First-principles data

* BeCd2ZnS4 (#160), -1.2% strain applied along the [11-20] axis: DD-RSH-CAM calculated minimum direct band gap 3.061 eV
* BaCaAuAs (#216): HSE06 hybrid DFT calculated minimum direct band gap 1.254 eV
* Ag2Sc2S3Se (#5), +1% (001) biaxial strain: r2SCAN+D3(BJ)-ATM+SOC calculated minimum direct band gap 2.292 eV
* K2CaH3F (#71), -1% (001) biaxial strain: DFT (PBEsol) calculated minimum direct band gap 3.203 eV
* GaTaO4 (C2/m): r2SCAN+rVV10 calculated minimum direct band gap 4.993 eV
* BeHgZnTe3 (#44): revPBE0 calculated minimum direct band gap 2.260 eV
* In2Ga3As3P2 (#160): r2SCANh calculated minimum direct band gap 0.922 eV
* AlBNP (P3m1), -1.5% biaxial strain in the (0001) plane: r2SCAN meta-GGA calculated minimum direct band gap 1.726 eV
* ordered Mg0.75Zn0.25S (#65): HSEsol calculated minimum direct band gap 2.424 eV
* ordered AlP0.8Sb0.2 (#119): LC-ωPBE calculated minimum direct band gap 5.866 eV
* Pb3HgSeTe3 (#38): r2SCAN meta-GGA calculated minimum direct band gap 0.817 eV
* Mg2ZnO3 (#11): DD-RSH-CAM calculated minimum direct band gap 6.867 eV
* MgTiN2 (#166), under 1.5 GPa: HSE06 hybrid DFT calculated minimum direct band gap 2.598 eV
* SnO2 (#12): HSE06 hybrid DFT calculated minimum direct band gap 3.245 eV; vs expt.: SnO2 (rutile, P42/mnm): band gap 3.8 eV (powder, UV-vis-NIR diffuse reflectance)
* Pb5SSeTe3 (#160): r2SCANh calculated minimum direct band gap 1.766 eV
* alpha-Bi2Se3, +1.2% strain applied along the [11-20] axis: HLE17 calculated minimum direct band gap 0.846 eV; vs expt.: unstrained Bi2Se3 (tetradymite type, R-3m): band gap 0.28 eV